First-principles data

At the DFT-HSE06 level, BeGeAsP (No. 24) shows a HSE06 hole complexity factor of 0.9, a HSE06 hole effective mass along the lightest direction of 0.34 m0, a HSE06-calculated hole mass m_h along the highest-mass direction of 0.42 m0, a HSE06 minimum direct VB1–VB2 splitting near the VBM of 0.05 eV, an assured N_v*K* for holes (HSE06) of 0.9 and an assured hole DOS mass m_dh calculated with the HSE06 hybrid functional of 0.36 m0.
According to DFT-r2SCAN, the (100) surface of BiCu8Mg4Ge4Te15 (Cm) has a surface energy per unit area of 0.31 J/m2.
According to DFT-HSE06, dithallium tritelluride (No. 15) has a calculated smallest direct band-gap energy E_g,dir of 1.10 eV and a bandgap calculated with spin–orbit coupling (SOC) of 0.67 eV. Experiment gives it a band gap of 0.7 eV.
At the r²SCANh level, Ga26VN27 (No. 225) (remark: the magnetic order is undecided) shows a largest atomic magnetic moment of 1.59 μB and a magnetisation μ_0M of 0.05 T.
According to HSE06+D3, CaSb4Te7 (P-3m1) has a ΔE_f of -0.40 eV atom⁻¹.
At the DFT-r2SCAN level, a (110)-oriented L21 ScNi2In surface (spin-unpolarized) shows an E_vac − E_F of 4.01 eV.
According to DFT-r2SCAN, PdSc7W12O48 (No. 1) (remark: the magnetic order is undecided) has a largest atomic magnetic moment of 0.60 μB, a magnetisation μ_0M of 0.01 T and a min(E_non-FM) − E_FM of 0.0 meV per magnetic atom.
At the r²SCAN+rVV10 level, a (0001)-oriented Pt2SnTe3 surface (No. 164) shows a surface energy per unit area of 0.39 J/m2.
According to DFT-r2SCAN, LT-zirconium(IV) molybdate has a calculated density of 3.42 g/cm^3, an E_compound − E_competing phases of 8 meV per atom and an energy of cohesion of 6.13 eV atom⁻¹. As measured, ZrMo2O8 (phase not stated) has a density of 3.9 g/cm³.
According to DFT-r2SCAN, a (001)-oriented Ti4O5 surface (No. 87) has an E_ad (intact NH3, r2SCAN) of -0.81 eV.
At the DFT-r2SCAN level, Ba3Ag4Sn4 (No. 71) shows a calculated bandgap energy of 0.00 eV.
According to DFT-r2SCAN, Sr5Pt2Zn5 (No. 12) has a modulus of elasticity in shear of 17 GPa and a Young's modulus (Y) of 44 GPa.
According to r²SCAN, with faces that a learned potential relaxed and DFT didn't, NbMoB (No. 63) (face: (0 1 0)) has a formation energy of a 5 nm nanoparticle from MLIP-relaxed slabs (no DFT relaxation) of -0.192 eV atom⁻¹.
At the DFT-r2SCAN level, NaAgAl2Se4 (I-4) shows an ε_∞ (r2SCAN) of 5.12.
According to r²SCAN+rVV10, a (10-14)-oriented Ba3SeO6 surface (No. 148) has a surface energy per unit area of 0.89 J/m2.
At the DFT-r2SCAN level, the (012) surface of NbMoN2 (Pmmn) shows an E_vac − E_F of 4.21 eV.
At the r²SCAN+rVV10 level, In3Te4 (No. 166) shows a calculated density of 6.52 g/cm^3, an E_compound − E_competing phases of 24 meV per atom, an energy of cohesion of 2.95 eV atom⁻¹ and an electronic density of states at the Fermi level N(E_F) of 0.18 per eV per atom.
At the DFT-r2SCAN level, TiPd5Si (No. 123) shows a modulus of elasticity in shear of 77 GPa and a Young's modulus (Y) of 203 GPa.
According to DFT-r2SCAN, Ca2ZnAs2 (No. 72) has a calculated density of 4.15 g/cm^3, an E_compound − E_competing phases of 37 meV per atom and an energy of cohesion of 3.40 eV atom⁻¹.
At the r²SCAN+U level, GdMnO4 (I41/amd) shows a largest atomic magnetic moment of 6.88 μB, a magnetisation μ_0M of 0.00 T and a min(E_non-FM) − E_FM of -4 meV per magnetic atom.
According to DFT-r2SCAN, a (11-20)-oriented Ba7CaPt8Te8O48 surface (No. 149) has a surface energy per unit area of 1.68 J/m2.
At the r²SCAN+rVV10 level, CuAlP2S6 (R3) shows a calculated density of 2.90 g/cm^3, an E_compound − E_competing phases of 3 meV per atom and an energy of cohesion of 3.89 eV atom⁻¹.
At the r²SCAN+rVV10 level, a neutral missing Ge atom in Ge4Te3Se (No. 160) (Ge-rich) shows a ΔE_f of 0.00 eV.
At the DFT-r2SCAN level, the (100) surface of Ag2ZnIn2S5 (C2) shows a surface energy per unit area of 0.53 J/m2.
At the DFT-r2SCAN level, YNi4Zn8 (No. 139) shows a ΔE_f of -0.31 eV atom⁻¹.
At the DFT-r2SCAN level, Mn6Co5Ge (No. 156) shows a bulk modulus K of 160 GPa.
At the r²SCAN+D4 level, Ge4As2Te7 (R-3m) shows an exfoliation energy (E_exf) of 16.9 meV/Å².
According to DFT-HSE06, Rb5DyO4 (Pbca) (remark: 4f levels left out) has a calculated bandgap energy of 3.14 eV.
At the r²SCANh level, Sr2AsBr (No. 166) shows a net spin moment of 0.00 Bohr magnetons per atom.
At the DFT-r2SCAN level, lithium metagermanate (No. 36) shows a volume per atom of 10.6 Å3/atom. Measurements on it find a volume of 10.66 Å³/atom (diffraction).
At the DFT-r2SCAN level, a (201)-oriented Ta2CrB2 surface (No. 127) (spin-unpolarized) shows a surface energy per unit area of 3.53 J/m2.
At the DFT-r2SCAN level, Fe8Co (No. 139) shows an elongation of the Wulff polyhedron of 1, a flatness of the Wulff construction of 1.01, a mean specific surface energy of the Wulff polyhedron of 2.624 J/m2, a ΔE_f (5 nm particle) of 0.177 eV atom⁻¹ and an equilibrium crystal shape (ECS) sphericity Ψ of 0.97.